Calculated properties

[SevenNet-l3i5 (machine-learned potential)] CdZnGa4O8 [F-43m, No. 216], (110)-plane biaxial strain: -2.4%: volume per atom = 11.1 Å3/atom
[r2SCAN] RuIrCo [P3m1, No. 156]: N(E) within ~0.4 eV of EF = 1.042 states/eV per atom, maximum local spin moment = 1.874 μB
[MACE-MPA-0 (machine-learned potential)] LiZnP [F-43m], on the lattice of LiZnAs (remark: without LO-TO splitting): highest phonon wavenumber at q = 0 (without LO–TO splitting) = 276 cm^-1 [measured: unstrained LiZnP (F-43m): highest zone-centre phonon 363 cm⁻¹ (Raman scattering)]
[PET-MAD-S 1.6 (machine-learned potential)] Ti3Ta2NbC6 [P3m1, No. 156]: B0 = 247 GPa
[PBEsol] VNbTi2Si4 [Pmmm, No. 47], under an applied pressure of 2.5 GPa: volume per atom = 13.9 Å3/atom
[vdW-DF] potassium lutetium sulfide [R-3m, No. 166]: formation energy from the elements = -2.21 eV/atom
[HSE06] dibarium silicide [Fm-3m, No. 225]: calculated Eg = 0.39 eV
[PBE] Ti6GaBSb [P-6], at 4 GPa: N(E) within ~0.2 eV of EF = 0.659 states/eV per atom
[WC] trimagnesium diphosphide [P-3m1, No. 164]: volume per atom = 19.3 Å3/atom [measured: Mg3P2 (Pn-3m): volume 20.75 Å³/atom (diffraction)]
[LDA] PtZnAl4 [I422], -0.8% uniaxial strain along [001]: calculated Eg = 0.00 eV
[GLLB-SC] bismuth orthophosphate [Cmcm, No. 63], under an applied pressure of 6 GPa: calculated Eg = 6.40 eV [measured: BiPO4 (phase not stated) at ambient pressure: band gap 3.85 eV]
[r2SCAN] InAlPSb [Pmm2, No. 25], (010)-plane biaxial strain: -0.75%: volume per atom = 27.0 Å3/atom
[PBEsol] trinickel tellurate [R3, No. 146]: unit cell dimension a = 5.069 Å, cell parameter along the c axis = 13.74 Å, density = 6.512 g/cm³, nearest-neighbor distance averaged over all atoms = 1.987 Å [measured: a = 5.106, c = 13.762 Å (295 K, X-ray powder diffraction)]
[PBE] ScAl2BN4 [Pm, No. 6]: electron effective mass = 0.49 m_e
[revPBE] CoNiCuIn [F-43m]: calculated Eg = 0.00 eV
[GFN1-xTB (tight binding)] boron nitride [Fmm2, No. 42], +4.5% (010) biaxial strain, out-of-plane dimension fixed (remark: without LO-TO splitting): highest phonon wavenumber at q = 0 (without LO–TO splitting) = 1008 cm^-1 [measured: unstrained BN (hexagonal, AA' stacking, P63/mmc): highest zone-centre phonon 1366 cm⁻¹ (Raman spectroscopy)]
[Tersoff (force field)] GeSi5 [Imm2], at 4 GPa (remark: without LO-TO splitting): highest phonon wavenumber at q = 0 (without LO–TO splitting) = 560 cm^-1
[PET-OMAD-S (machine-learned potential)] Y4Pd4SiBi [P4/m, No. 83]: volume per atom = 21.0 Å3/atom
[r2SCAN+D3(BJ)] SnW2MoS8 [P3m1, No. 156], uniaxial strain ∥ [11-20]: -1%: E(ε) − E(0) = 1.273 meV/atom, uniaxial stress σ (positive in tension) = -2.098 GPa
[PBE+D3(BJ)] ruthenium diselenide [Pa-3, No. 205]: B0 = 153 GPa
[HSE06] α-PbO2-type SnO2 [Pbcn]: calculated Eg = 2.66 eV [measured: SnO2 (Pbcn): band gap 3.74 eV (film, optical transmission)]
[PBEsol] hcp scandium: N(E) within ~0.2 eV of EF = 1.944 states/eV per atom, Fermi velocity averaged over the Fermi surface = 2.355 10⁵ m/s
[rigid-ion Morse (force field)] distrontium stannate [I4/mmm, No. 139], lattice fixed to that of Sr2TiO4 (remark: without LO-TO splitting): highest phonon wavenumber at q = 0 (without LO–TO splitting) = 917 cm^-1
[PET-OMat-S (machine-learned potential)] Ta3NbC4 [C2/m]: formation energy from the elements = -0.61 eV/atom
[PET-MAD-S 1.6 (machine-learned potential)] VAlN [P4/nmm, No. 129]: formation energy from the elements = -0.70 eV/atom
[PET-OMat-S (machine-learned potential)] Hf3Zr3Al2N2 [Amm2], +3.6% biaxial strain in the (100) plane: volume per atom = 17.9 Å3/atom
[GFN1-xTB (tight binding)] diamond cubic Si [Fd-3m]: volume per atom = 22.0 Å3/atom [measured: volume 20.02 Å³/atom (298 K, diffraction)]
[PBE] IrCu3 [R-3m, No. 166]: N(E) within ~0.2 eV of EF = 0.599 states/eV per atom, Fermi velocity averaged over the Fermi surface = 4.594 10⁵ m/s
[PBEsol] GeInSbSe4 [I-4m2, No. 119] (remark: doubtful): N(E) within ~0.2 eV of EF = 0.153 states/eV per atom
[r2SCAN+D3(BJ)-ATM] tungsten(IV) sulfide [P63/mmc, No. 194], (0001)-plane biaxial strain: +2.4%: E(ε) − E(0) = 19.30 meV/atom, mean biaxial stress (tension positive) = 6.823 GPa
[LDA] Ge3Si3N8 [P-6, No. 174]: volume per atom = 11.3 Å3/atom
[LDA] Cr3Ge2 [P-6m2]: elastic modulus C33 = 372.4 GPa, elastic modulus C44 = 56.36 GPa, isotropic Poisson ratio (VRH) = 0.350, speed of sound (longitudinal, polycrystalline) = 6.318 km s⁻¹, transverse acoustic velocity vT in polycrystalline form = 3.038 km s⁻¹, Debye temperature from elastic wave velocities = 430.1 K